Calculated properties

Ca1 F1 Se1 [C2/m]; HSE; V/N 22 Å³/atom
Ba2 O8 Sr4 Ti1 [I4/mmm]; MACE-MPA-0 (machine-learned potential); formation energy -2.8 eV per atom
Au1 Ca1 Cd3 [I4mm]; r²SCAN; formation energy -0.4 eV per atom
Au5 Cu3 [I4mm]; HSE; N(E) within ~0.2 eV of E_F 0.239 states/eV per atom
Co8 W1 [I4/mmm]; mTASK; N(E) within ~0.2 eV of E_F 0.791 states/eV per atom; spin polarisation near the Fermi level -27.32 %; largest atomic spin magnetic moment 1.924 μB
Cu1 Hf2 Ir1 Ti2 [P4/mmm]; DFT-LDA; theoretical E_g 0.0 eV
orthorhombic Ni2Si, +1% uniaxial strain along [010]; PET-OMat-S (machine-learned potential); energy relative to the unstrained structure 0.710 meV atom⁻¹; uniaxial stress (tension positive) 1.903 GPa
Ga1 In1 O4 Sr1 [Imma]; HSE; V/N 14 Å³/atom
β-BiI [C2/m]; r2SCAN+D3(BJ); V/N 41 Å³/atom [measured: volume 39.78 Å³/atom (diffraction)]
Pb4S3 [R-3m]; PET-OMat-S (machine-learned potential); B_0 37 GPa
C2Cl4N3P [Cmcm]; HSE06+D3 (remark: doubtful); CBM effective mass 4.68 m₀
B2 PuS; vdW-DF-cx+SOC; N(E) within ~0.2 eV of E_F 1.720 states/eV per atom; largest atomic spin magnetic moment 5.146 μB; magnitude of the largest atomic orbital magnetic moment 2.111 μB
Al1 La2 O6 Sc1 [I4/m]; GGA-PBEsol; formation energy -3.5 eV per atom
Ba2SnIn [Cm]; DFT-LDA; N(E) within ~0.2 eV of E_F 0.722 states/eV per atom; average band velocity magnitude at E_F 3.454 10⁵ m/s
beta-KrF2 [P4_2/mnm]; rev-vdW-DF2; directional harmonic mean hole mass ⟨1/m_h*⟩⁻¹ 2.172 m₀
La1 Pd1 Zn1 [Pnma], +2% uniaxial strain along [001]; GGA-PBEsol; V/N 21 Å³/atom
Ag3 Pt2 Ti3 [R-3m]; BLYP; theoretical E_g 0.0 eV
Cr1 N5 Ti4 [I4/mmm]; r²SCAN; cell parameter a 2.990 Å; cell length c 21.08 Å; mass per unit volume 5.524 g cm⁻³; average nearest-neighbor distance 2.088 Å
Ti5Cu3Ru2 [P3m1]; r²SCAN; theoretical E_g 0.0 eV
O1 Se2 [C2]; r2SCAN+D3(BJ); mass per unit volume 4.825 g cm⁻³; average nearest-neighbor distance 1.870 Å; cell parameter a 6.766 Å; b 4.111 Å; cell length c 4.305 Å; β (conventional cell) 90.45 deg
rock-salt AlN, -2% uniaxial strain along [110]; HSE; mass per unit volume 4.215 g cm⁻³; average nearest-neighbor distance 1.993 Å; smallest first-neighbour distance of nitrogen 1.993 Å; maximum first-shell bond length around nitrogen 2.033 Å; average Poisson strain 0.321 % [measured: unstrained AlN (wurtzite, P63mc): density 3.26 g/cm³ (300 K)]
Bi1 Cs1 H1 In1 [P3m1], -2% biaxial strain in the (0001) plane; vdW-DF-cx (remark: doubtful: the gap is so narrow that the bands may be crossed or inverted); theoretical E_g 0.1 eV
monoclinic Sc2O3, at 1.5 GPa; HSE; maximum first-shell bond length around scandium 2.355 Å; ΔV/V -0.776 %
Bi3 S3 Sb1 [P2_1/m]; ωB97X; theoretical E_g (direct) 4.760 eV
Cu1 Ge4 Ir8 Li3 [I4/mmm]; optB88-vdW (remark: doubtful: it includes the strain energy of another functional's geometry); formation energy -0.1 eV per atom
Br1 Cs1 F2 [R-3m]; LDA (VWN); theoretical E_g 3.0 eV
Ge4 Ru3 W1 [R3]; PET-OMat-S (machine-learned potential) (remark: without LO-TO splitting); highest-frequency Γ mode without LO–TO splitting 292 cm⁻¹
C16H22O8 [P-1], at 2 GPa; evGW@r2SCAN; theoretical E_g (direct) 6.039 eV
kesterite Cu2ZnGeTe4; vdW-DF; formation energy -0.2 eV per atom
Cu1 Ta2 W5 [Pm]; HSE03; V/N 16 Å³/atom
Hf1 S4 V1 [C2/m]; r2SCAN+D3(BJ); V/N 20 Å³/atom
Ca1 H2 [Fm-3m], -1% biaxial strain in the (001) plane; BLYP+D3; V/N 13 Å³/atom [measured: unstrained Ca1 H2 (Pnma): volume 12.23 Å³/atom (293 K, diffraction)]